Simulation summary

formula & symmetry & system & functional & remark & result & observed \\
\hline
rock-salt indium mononitride & No. 225 & -3% uniaxial strain along [110] & GFN1-xTB (tight binding) & - & strain energy per atom 6.286 meV per atom; longitudinal stress in uniaxial tension (+) or compression (−) -4.878 GPa & - \\
Hg3S2Se & R3m & - & PET-OMat-S (machine-learned potential) & - & enthalpy of formation -0.14 eV atom⁻¹ & - \\
Pt2Cd3 & No. 164 & - & r2SCAN+rVV10 & - & calculated bandgap energy 0.00 eV & - \\
BaCuP & P63/mmc & - & DFT-HSE06 & - & lowest zone-center optical phonon frequency (negative if imaginary) 71.24 cm⁻¹ & - \\
ZrSn3TeSe7 & No. 6 & - & rVV10 & - & average nearest-neighbor distance around Se (CN = 3) 2.789 Å; average nearest-neighbor distance around Te (CN = 3) 2.985 Å & - \\
Cs2Ag2SeTe & No. 99 & - & DFT-PBEsol & - & calculated minimum direct energy gap 0.819 eV & - \\
Ni2CoIn3 & Cmmm & on the lattice of Ni2AuIn3 & DFT-PBEsol & - & calculated bandgap energy 0.00 eV & - \\
rubidium azide & No. 123 & - & PET-MAD-S 1.6 (machine-learned potential) & - & average volume per atom 19.6 Å³ per atom & - \\
Cs3RbSb2F10 & Amm2 & - & DFT-HSE06 & doubtful: it includes the strain energy of another functional's geometry & excess enthalpy over a mechanical mixture of Cmcm Rb2SbF5 and Cmcm Cs2SbF5 1.245 meV per atom & - \\
rock-salt stannous selenide & No. 225 & -3% uniaxial strain along [111] & optPBE-vdW & - & average volume per atom 28.1 Å³ per atom & unstrained SnSe (Fm-3m): volume = 27.27 Å³/atom (diffraction) \\
LaCa & No. 166 & - & DFT-PBEsol & - & average volume per atom 36.7 Å³ per atom & - \\
SnGe2Si2 & No. 160 & - & DFT-PBEsol & - & elastic stiffness coefficient c33 145.5 GPa; elastic stiffness coefficient c44 40.46 GPa; polycrystalline Poisson's ratio ν (Hill average) 0.233; hardness (Vickers, empirical estimate) 6.683 GPa; longitudinal sound speed in the polycrystalline material 5.338 km s⁻¹; transverse acoustic velocity vT in polycrystalline form 3.150 km s⁻¹ & - \\
monoclinic HfO2 & P21/c & - & DFT-PBEsol & - & average volume per atom 11.3 Å³ per atom & volume = 11.53 Å³/atom (diffraction) \\
MgNiAgIn & F-43m & - & SCAN & - & mean density of states in a window of roughly ±0.2 eV centred on EF 0.373 states/eV per atom; ⟨vF⟩ 8.974 10⁵ m/s & - \\
ZrTi2N & No. 65 & - & DFT-r2SCAN & - & average volume per atom 15.1 Å³ per atom & - \\
Sc2BiS4 & No. 12 & - & rev-vdW-DF2 & - & mean density of states in a window of roughly ±0.2 eV centred on EF 0.277 states/eV per atom & - \\